First-principles data

| compound | space group | experimental value | theory | remark | result |
|---|---|---|---|---|---|
| double perovskite strontium aluminum niobate | - | - | HSE06 hybrid DFT | - | calculated bandgap energy 4.6 eV |
| Pt4B3 | C2/m, #12 | - | r2SCAN meta-GGA | - | modulus of rigidity (G) 57.1 GPa; Young's modulus of elasticity 160 GPa |
| MnFe4Al2Si | P4/mmm, #123 | - | DFT (PBEsol) | - | average volume per atom 11 A^3/atom |
| Cd3GaSb3 | Cc, #9 | - | r2SCAN+rVV10 | - | calculated density 6.18 g cm⁻³; E_hull (compound itself excluded from the hull) 82 meV/atom; E_coh per atom 2.22 eV/atom; DOS at EF 0.04 per eV per atom |
| PtIBr | Pc | - | r2SCAN+rVV10 | - | average volume per atom 28 A^3/atom |
| LiFeSi2O6 pyroxene | C2/c, #15 | - | r2SCAN+U | - | calculated density 3.41 g cm⁻³; E_hull (compound itself excluded from the hull) -4 meV/atom |
| IrSiTe3 | R-3, #148 | - | vdW-DF3-opt2 | - | calculated density 7.66 g cm⁻³ |
| Pt2In | P63/mmc | - | DFT (PBE) | - | magnetic moment 0.0 μ_B/atom |
| alpha-plumbous oxide | - | formation enthalpy = -219 kJ/mol (litharge, 298 K) | HSE06+D3 | - | formation enthalpy -1.1 eV/atom |
| CsBaF3 | R3c, #161 | - | r2SCAN+rVV10 | - | average volume per atom 24 A^3/atom |
| RbGd2Cl7 | Cmmm, #65 | - | r2SCAN meta-GGA | - | maximum local magnetic moment 6.95 μ_B; saturation magnetization 0.00 T; E(lowest non-FM order) − E(FM) -1 meV per magnetic atom |
| CsRbPt | F-43m, #216 | - | r2SCAN meta-GGA | - | formation enthalpy -0.1 eV/atom |
| Sc2UHfN4 | I4/mmm, #139 | - | r2SCAN meta-GGA | - | maximum local magnetic moment 1.06 μ_B; saturation magnetization 0.00 T; absolute spin polarisation at the Fermi level 0.0 %; E(lowest non-FM order) − E(FM) -41 meV per magnetic atom |
| ReFe4Ru7Ga4 | P-43m | - | r2SCAN meta-GGA | - | average volume per atom 13 A^3/atom |
| ilmenite-type cadmium metastannate | - | - | r2SCANh | - | magnetic moment 0.0 μ_B/atom |
| MgCuP | Pnma | - | r2SCAN meta-GGA | - | formation enthalpy -0.5 eV/atom |
| lanthanum aluminum germanide | I41md, #109 | volume = 23.23 Å³/atom (diffraction) | DFT (PBEsol) | - | average volume per atom 23 A^3/atom |
| Ni2MnS3 | P63/mmc, #194 | - | r2SCAN+rVV10 | - | calculated bandgap energy 0.8 eV |
| ordered BaMg0.5Zn1.5Bi2 | P-4m2, #115 | - | DFT (PBE) | - | magnetic moment 0.0 μ_B/atom |
| YCuZnP2 | P3m1 | - | r2SCAN meta-GGA | - | calculated density 5.25 g cm⁻³; E_hull (compound itself excluded from the hull) -30 meV/atom; E_coh per atom 4.17 eV/atom |
| α-zinc diphosphide | - | volume = 19.99 Å³/atom (diffraction) | HSE06 hybrid DFT | - | average volume per atom 20 A^3/atom |
| strontium gallium tantalate | I4/m, #87 | - | r2SCAN+rVV10 | - | formation enthalpy -3.1 eV/atom |
| TaRhP | Pnma | - | r2SCAN meta-GGA | - | magnetic moment 0.0 μ_B/atom |
| Ca4PtAu2Cd | P4/mmm, #123 | - | r2SCAN meta-GGA | - | average volume per atom 24 A^3/atom |
| CsLuO2 | R-3m, #166 | - | DD-r2SCANH with spin-orbit coupling | - | excess of the smallest direct bandgap over the fundamental bandgap at the DD-r2SCANH level 0.33 eV |
| Tc2OsC | P-3m1, #164 | - | r2SCAN meta-GGA | - | bulk modulus K 382 GPa |
| Cs3Li2In3Br12 | Pm, #6 | - | r2SCAN meta-GGA | - | formation enthalpy -1.5 eV/atom |
| Sr3V2Re2O12 | P4/mmm, #123 | - | r2SCAN+U | - | maximum local magnetic moment 1.03 μ_B; saturation magnetization 0.00 T; absolute spin polarisation at the Fermi level 0.0 %; E(lowest non-FM order) − E(FM) -19 meV per magnetic atom |
| Cs2KTiF6 | Fm-3m, #225 | - | r2SCAN meta-GGA | the magnetic order is undecided | magnetic moment 0.1 μ_B/atom |
| RbUS2 | R-3m, #166 | - | DFT (PBE) | - | formation enthalpy -1.4 eV/atom |
| Ra2BiTaO6 | Fm-3m | - | HSE06 hybrid DFT | - | formation enthalpy -2.5 eV/atom |
| CsNa2Zn3Sb3 | P-62m, #189 | - | HSEsol | - | magnetic moment 0.0 μ_B/atom |